Formula & Symmetry & Case & Functional & Remark & Result & lab value \\
\hline
zinc-blende GaAs & F-43m & - & PET-OMAD-S (machine-learned potential) & - & bulk modulus 64 GPa & bulk modulus 76.9 GPa \\
SbCrO$_{3}$ & R3c, no. 161 & - & DFT (r2SCAN) & - & largest on-site spin moment 2.786 Bohr magnetons & - \\
ScPOTeSe$_{2}$ & P1, no. 1 & - & hybrid DFT (HSE06) & - & bulk modulus 24 GPa & - \\
Li5NBr2 & Immm & at 12 GPa & DFT (r2SCAN) & without LO-TO splitting & highest-frequency Γ mode without LO–TO splitting 830 1/cm & - \\
Ca$_{6}$Si$_{2}$O & Fm$\bar{3}$m, no. 225 & - & DFT (PBEsol) & - & shear modulus (VRH average) 40.91 GPa; E$_{Hill}$ 95.30 GPa; elastic tensor component C$_{11}$ 96.42 GPa; elastic tensor component C$_{12}$ 22.87 GPa; elastic tensor component C$_{44}$ 43.92 GPa; Voigt-Reuss-Hill Poisson ratio ν$_{VRH}$ 0.165 & - \\
Ag$_{2}$CdPbS$_{2}$Se$_{2}$ & Fmm2, no. 42 & +2.4% shear, axes [100] and [010] & MACE-MPA-0 (machine-learned potential) & without LO-TO splitting & highest-frequency Γ mode without LO–TO splitting 254 1/cm & - \\
NbNi$_{3}$Al$_{4}$ & Pm, no. 6 & - & hybrid DFT (HSE06) & without LO-TO splitting & highest-frequency Γ mode without LO–TO splitting 424 1/cm & - \\
TaTiSi & I4/mmm, no. 139 & - & OFR2 & - & V/N 15.4 Å^3/atom & - \\
Pb$_{2}$Fe$_{2}$OS$_{2}$F$_{2}$ & I4/mmm, no. 139 & at 6 GPa & DFT (LDA) & - & magnetization M 0.86 μB/atom & - \\
Ca$_{2}$CN$_{2}$F$_{2}$ & P$\bar{3}$m1, no. 164 & - & PET-MAD-S 1.6 (machine-learned potential) & - & lowest optical-branch frequency at the BZ center (negative for an imaginary mode) 104.7 1/cm & - \\
HfPdTe$_{4}$ & P$\bar{3}$m1, no. 164 & - & rSCAN & - & theoretical bandgap energy 0.00 eV & - \\
Sn3PbSi2 & Imm2 & +3.6% biaxial strain in the (100) plane & hybrid DFT (HSE06) & - & density of states N(E) averaged over approximately E$_{F}$ ± 0.2 eV 0.104 states/eV per atom; strain energy per atom 23.83 meV atom⁻¹; half-trace of the in-plane stress tensor (compression negative) 3.168 GPa & - \\
Li$_{2}$Pb$_{2}$Se$_{3}$ & C2/m, no. 12 & - & DFT (PBEsol) & - & lowest optical-branch frequency at the BZ center (negative for an imaginary mode) 47.95 1/cm & - \\
CdSn$_{3}$O$_{4}$ & Amm2, no. 38 & - & r²SCAN+rVV10 & - & density of states N(E) averaged over approximately E$_{F}$ ± 0.2 eV 0.037 states/eV per atom & - \\
Na2ZnGeCl6 & R3 & - & vdW-DF3-opt1 & - & V/N 24.9 Å^3/atom & - \\
TiTaCSi & Pmm2 & - & hybrid DFT (HSE06) & - & density of states N(E) averaged over approximately E$_{F}$ ± 0.2 eV 0.353 states/eV per atom & - \\
KSeO2Br & P21/m & - & DFT (PBEsol) & - & density 3.183 g/cm³; mean NN distance 2.112 Å; unit-cell parameter a 5.248 Å; length of lattice vector b 5.711 Å; lattice parameter c 8.007 Å; conventional unit cell angle β 90.31 deg & - \\
GdCuO$_{2}$ & P6$_{3}$/mmc, no. 194 & - & MACE-MPA-0 (machine-learned potential) & - & enthalpy of formation -2.46 eV per atom & - \\
KTaO$_{3}$ & Cmmm, no. 65 & - & DFT (r2SCAN) & - & lowest optical-branch frequency at the BZ center (negative for an imaginary mode) 40.98 1/cm; average κ$_{L}$ at 300 K 6.899 W m⁻¹ K⁻¹; lattice thermal conductivity (κ$_{xx}$ + κ$_{yy}$ + κ$_{zz}$)/3 at 300 K with one isotope per element 6.918 W m⁻¹ K⁻¹ & KTaO3 (Pm-3m): thermal conductivity 13.4 W/(m K) (300 K, 3-omega) \\
Cs3TaS4 & I-43m & - & hybrid DFT (HSE06) & - & theoretical minimum vertical band gap 3.678 eV & - \\
H$_{4}$SnNCl$_{3}$ & R3, no. 146 & - & HSE06+D3 & - & theoretical bandgap energy 3.27 eV & - \\
TaV$_{3}$CN$_{3}$ & P4mm, no. 99 & - & hybrid DFT (HSE06) & - & density of states N(E) averaged over approximately E$_{F}$ ± 0.2 eV 0.562 states/eV per atom & - \\
CdHg$_{5}$S$_{2}$Se$_{4}$ & P1, no. 1 & - & DFT (PBEsol) & - & V/N 27.5 Å^3/atom & - \\
SrLi2SiTe4 & I-42m & - & hybrid DFT (HSE06) & - & theoretical minimum vertical band gap 1.310 eV & - \\